With DFT-HSE06, we obtain for Au1 Se3 Sr1 Y1 (space group Cmcm) a theoretical maximum bandgap in the neighbourhood of the Fermi energy of 2.010 eV and a theoretical electronic gap between occupied and empty levels of 2.010 eV.
Calculations on the H_{i}× defect in Cu1 Ga4 In1 Se8 (space group P-42m) (28-site supercell) with DFT-r2SCAN yield a theoretical maximum bandgap in the neighbourhood of the Fermi energy of 0.584 eV and a theoretical electronic gap between occupied and empty levels of 0.000 eV.
Calculations on the Sr_{Ca}× defect in Ca1 N4 Sr2 W1 (space group Pmn2_1) (32-site supercell) with DFT-HSE06 yield a theoretical maximum bandgap in the neighbourhood of the Fermi energy of 3.162 eV and a theoretical electronic gap between occupied and empty levels of 3.162 eV.
Calculations on the Cd_{Ni} defect in Ni2 O4 Si1 (space group Fd-3m) (1 out of 8) with DFT-HSE06 yield a theoretical maximum bandgap in the neighbourhood of the Fermi energy of 4.515 eV, a theoretical electronic gap between occupied and empty levels of 4.515 eV, a total magnetic moment per cell of 14 μB and a largest local magnetic moment (spin contribution) of 1.750 μB.
Calculations on the Zr_{Gd} defect in Cu1 Gd1 O2 (space group P6_3/mmc) (1 out of 8) with DFT-r2SCAN yield a theoretical maximum bandgap in the neighbourhood of the Fermi energy of 2.196 eV and a theoretical electronic gap between occupied and empty levels of 0.000 eV.
Calculations on Ba1 O3 Zr1 (space group I4/mcm) with HISS yield a theoretical maximum bandgap in the neighbourhood of the Fermi energy of 5.513 eV and a theoretical electronic gap between occupied and empty levels of 5.513 eV. In the lab, Ba1 O3 Zr1 (cubic perovskite, Pm-3m) shows a band gap of 4.8 eV (powder, UV-visible spectroscopy).
With HSE06+D3(BJ), we obtain for Al2B4N5P (space group P1) a theoretical maximum bandgap in the neighbourhood of the Fermi energy of 2.685 eV and a theoretical electronic gap between occupied and empty levels of 2.685 eV.
Calculations on the Na_{Ba} defect (site 2 of 2) in Ba2 Hf1 Se4 (space group P2_1/m) (12.5% Na doping) with DFT-HSE06 yield a theoretical maximum bandgap in the neighbourhood of the Fermi energy of 2.791 eV and a theoretical electronic gap between occupied and empty levels of 0.000 eV.